1. NbMoW2Te8 (Pm): r2SCAN+D3(BJ)-ATM electronic density of states near the Fermi level (within about 0.4 eV) 0.287 states/eV per atom
2. Mo2As2O (R-3m), (0001) surface plane, 12.6 Å film: DFT-PBEsol work function φ 4.80 eV
3. silver (Ag): LDA (VWN) average band velocity magnitude at EF 13.85 10⁵ m/s
4. ZrWAl6 (C2/m), under +1% of biaxial strain in the (001) plane ({101} on the underlying tetragonal axes): DFT-PBEsol electronic density of states near the Fermi level (within about 0.4 eV) 0.327 states/eV per atom
5. MgLiSn (F-43m), (110) surface plane, 9.0 Å film: DFT-PBEsol mean distance to the closest neighbouring atom 2.767 angstrom, height difference between the highest and lowest nuclei in the film 7.388 angstrom, smallest interatomic separation 2.644 angstrom
6. Ti3Te2SSe3, 2D sheet: DFT (LDA) (remark: doubtful: the cell and its end members may not have kept one structure) mixing enthalpy ΔH_mix with respect to TiSSe and TiTeSe in the same 2D structure 10.50 meV/atom
7. Co3Ge2 (P-6m2), (11-20) surface plane, 3.9 Å film: DFT-PBEsol surface energy per unit area 1.62 J m⁻²
8. KAgIn2S4 (I-4): DFT-PBE computed width of the largest electronic gap close to EF 0.920 eV, computed energy gap between occupied and unoccupied states 0.920 eV
9. Ge4S5Se3 (Cm): DFT-PBEsol formation energy from the elements -0.21 eV/atom
10. Pb8Se3STe4 (I4/mmm): DFT-r2SCAN effective mass of electrons 0.17 m_e
11. MnFe2Co (P4mm), (110) surface plane, 3.9 Å film: DFT-PBEsol surface energy per unit area 2.89 J m⁻²
12. cesium triiodide (CsI3) (Pnma), (001) surface plane, 15.7 Å film: PW91 computed lowest direct band-gap energy E_dir 1.836 eV; vs experimental value: bulk CsI3 (Pnma): band gap 1.79 eV (single crystal)